Calculated properties

ZrTiV4Mo6 (space group C2/m) by SevenNet-0 (machine-learned potential) => bulk modulus K 204 GPa
MgAl₈ (space group I4/mmm, tetragonal) by PET-OMat-S (machine-learned potential) => bulk modulus K 70 GPa
YZrB₄ (space group P6/mmm, hexagonal) by r2SCAN => bulk modulus K 202 GPa
Mn6Bi3Se2S (space group C2/m) by SevenNet-l3i5 (machine-learned potential) (remark: not the ground state) => bulk modulus K 45 GPa
CsCl-type RuSi by PBEsol => bulk modulus K 276 GPa
La₂Al₂Te (space group R3̄m, rhombohedral) by PBEsol => bulk modulus K 64 GPa
Au₂In₂SnSb (space group P4̄m2, tetragonal) by MACE-MPA-0 (machine-learned potential) => bulk modulus K 60 GPa
Ir₄Sn₇Pb (space group P4̄3m, cubic) by HSE06 => bulk modulus K 129 GPa
Sc₂Zr₂Cd (space group I4/mmm, tetragonal) by PBEsol => bulk modulus K 79 GPa
PbSiS₄ (space group I4̄, tetragonal) by r2SCAN => bulk modulus K 18 GPa
KLi₂F₃ (space group Immm, orthorhombic) by PBEsol => bulk modulus K 51 GPa
NbV₂Zn₃ (space group C2/m, monoclinic) by PBEsol => bulk modulus K 159 GPa
ScSn₂ (space group Cmcm, orthorhombic) by LDA => bulk modulus K 76 GPa
Hg4S2SeTe (space group Cm) by Stillinger-Weber (force field) => bulk modulus K 56 GPa
InGa₂SbAs₂ (space group Cm, monoclinic) by PET-OMat-S (machine-learned potential) => bulk modulus K 50 GPa
BaPt₂Cd (space group R3̄m, rhombohedral) by PBEsol => bulk modulus K 61 GPa
TaSn (space group P213) by PET-OMAD-S (machine-learned potential) => bulk modulus K 152 GPa
Cd₃Zn₃S₂Te₄ (space group P3m1, trigonal) by Stillinger-Weber (force field) => bulk modulus K 55 GPa
MgZn₅CdSe₇ (space group Cm, monoclinic) by MACE-MPA-0 (machine-learned potential) => bulk modulus K 52 GPa
HfZrTiS₆ (space group P3m1, trigonal) by r2SCAN+D3(BJ) => bulk modulus K 39 GPa
TlZnRhI₆ (space group P312, trigonal) by PET-MAD-S 1.6 (machine-learned potential) => bulk modulus K 15 GPa
RhSn (space group P63/mmc) by PBEsol => bulk modulus K 151 GPa
Ca₈N₂Sb₂TeSe (space group Amm2, orthorhombic) by MACE-MPA-0 (machine-learned potential) => bulk modulus K 48 GPa
TaNbNi (space group Ima2) by HSE06 => bulk modulus K 221 GPa
Ni₆SnSb (space group P6̄m2, hexagonal) by HSE12 => bulk modulus K 190 GPa
KSbTe2 (space group R-3m) by PBEsol => bulk modulus K 29 GPa
Ba₂Sr₂AsBiO (space group Imm2, orthorhombic) by HISS => bulk modulus K 39 GPa
Be2Zn3Se4Te (space group Imm2) by PET-MAD-S 1.6+D3(BJ) (machine-learned potential) => bulk modulus K 65 GPa
spinel TiS₂ by PET-OMAD-S (machine-learned potential) => bulk modulus K 49 GPa; vs measured: TiS2 (P-3m1): bulk modulus 45.9 GPa (by x-ray diffraction under pressure)
Ga₄GeSb₂Te (space group I4̄2m, tetragonal) by PBEsol => bulk modulus K 51 GPa
Ag₂GaAlO₄ (space group P6̄m2, hexagonal) by PBEsol => bulk modulus K 163 GPa
RbSnAs (space group P3m1, trigonal) by PET-MAD-S 1.6 (machine-learned potential) => bulk modulus K 28 GPa